Computed values

## tetragonal NiAlP [P4/nmm, tetragonal]
r2SCAN meta-GGA results
atomic volume: 13.1 Å^3/atom

## ZnPbAsSb [Cc], on the lattice of ZnSnAsSb
HSE06 hybrid DFT results
remark: doubtful
calculated bandgap energy: 0.20 eV

## hexagonal Ir5Sr [P6/mmm, hexagonal]
BEEF-vdW results
bulk modulus: 188 GPa

## rhombohedral OsCsF6 [R-3, rhombohedral], uniaxial strain ε = -1.5% along [1-100]
r2SCAN+D3(BJ)-ATM results
largest atomic spin magnetic moment: 1.673 μ_B
total energy per atom referenced to zero strain: 0.391 meV atom⁻¹
axial stress under uniaxial loading (tensile positive): -0.503 GPa

## MgHg2ZnS4 [P3m1]
PET-OMAD-S (machine-learned potential) results
remark: without LO-TO splitting
maximum zone-center phonon frequency (no LO-TO splitting): 360 1/cm

## orthorhombic GaTi3C [Cmcm, orthorhombic], uniaxial strain ε = -1.6% along [001]
r2SCAN+SOC results
density of states within about 0.2 eV of the Fermi energy: 0.616 states/eV per atom
total energy per atom referenced to zero strain: 3.484 meV atom⁻¹
axial stress under uniaxial loading (tensile positive): -5.035 GPa

## Sr2ZnO3 [Imm2], on the lattice of Sr2CdO3
r2SCANh results
calculated bandgap energy: 3.00 eV

## orthorhombic SnIn3Ag2 [Fmm2, orthorhombic]
r2SCAN-L results
remark: doubtful
enthalpy of mixing ΔH_mix from the I4/mcm end members AgIn2 and AgSn2: -13.62 meV atom⁻¹

## Mg4Zn4Se3S5 [P1]
HSE06 hybrid DFT results
electron effective mass m*: 0.21 mₑ

## orthorhombic AuRb2Cl [Cmcm, orthorhombic]
WC results
lowest zone-centre optic mode frequency (negative when imaginary): 23.24 1/cm

## monoclinic TiZrSr2O6 [C2/m, monoclinic], biaxially strained by -1.6% in the (001) plane
PBE0 results
calculated direct band gap: 5.031 eV

## rhombohedral Sc2SiTe [R-3m, rhombohedral], +2% (10-10) biaxial strain, out-of-plane dimension fixed
r2SCAN meta-GGA results
remark: without LO-TO splitting
maximum zone-center phonon frequency (no LO-TO splitting): 303 1/cm

## monoclinic MoC [P2_1/m, monoclinic]
PBEsol+DMFT results
largest persistent d-electron local moment in the paramagnet: 0.037 μ_B
highest instantaneous on-site magnetic moment of the d electrons: 1.719 μ_B
ratio of the quasiparticle effective mass to the band mass: 1.075

## trirutile Ta2ZnO6
DFT (PBEsol) results
single-crystal elastic constant C13: 151.1 GPa
single-crystal elastic constant C33: 379.8 GPa
single-crystal elastic constant C44: 78.28 GPa
ν_VRH: 0.314
longitudinal acoustic velocity (polycrystalline average): 6.085 km s⁻¹
polycrystalline transverse sound velocity: 3.168 km s⁻¹

## rhombohedral NaScSSe [R3m, rhombohedral]
optB88-vdW results
atomic volume: 23.9 Å^3/atom

## orthorhombic Zn2CdMg2Se5 [Imm2, orthorhombic]
DD-r2SCANH results
calculated bandgap energy: 3.09 eV

## Pd2In [Fd-3m]
DFT-LDA results
formation energy from the elements: -0.20 eV/atom
measured: Pd2In (Pnma): formation enthalpy = -181.2 kJ/mol, or -0.6261 eV/atom (powder, 320 K, liquid-tin solution calorimetry)

## monoclinic Cu2WTa [Pm, monoclinic]
DFT (PBEsol) results
remark: without LO-TO splitting
maximum zone-center phonon frequency (no LO-TO splitting): 261 1/cm

## triclinic GaIn5N4As2 [P1, triclinic]
HSE06 hybrid DFT results
calculated bandgap energy: 0.00 eV

## tetragonal GaIr2W [P4/mmm, tetragonal], at the lattice parameters of TaIr2Ga
BEEF-vdW results
density of states within about 0.2 eV of the Fermi energy: 0.354 states/eV per atom
mean magnitude of the group velocity on the Fermi surface: 6.261 10⁵ m/s

## Ta2SiGe [Cmmm]
DFT (PBEsol) results
remark: without LO-TO splitting
maximum zone-center phonon frequency (no LO-TO splitting): 404 1/cm

## ZrNiSi [Imma]
DFT (PBEsol) results
bulk modulus: 181 GPa

## rhombohedral Al4InSb4As [R3m, rhombohedral]
HSE06 hybrid DFT results
electron effective mass m*: 0.12 mₑ

## GaAs
PET-OMat-S (machine-learned potential) results
atomic volume: 23.8 Å^3/atom
measured: volume = 22.59 Å³/atom (diffraction)